Computed values

| crystal | symmetry | measured | theory | result |
|---|---|---|---|---|
| monoclinic Sn3O4 (tritin tetraoxide) | P21/c, monoclinic | Sn3O4 (P21/c): band gap = 2.61 eV (nanostructure, diffuse reflectance) | HSE06 | calculated bandgap 2.49 eV |
| trigonal As4Ba3Cu2Mg2 | P-3m1, trigonal | - | PET-OMat-S+D3(BJ) (machine-learned potential) | mean atomic volume 25.4 Å^3/atom |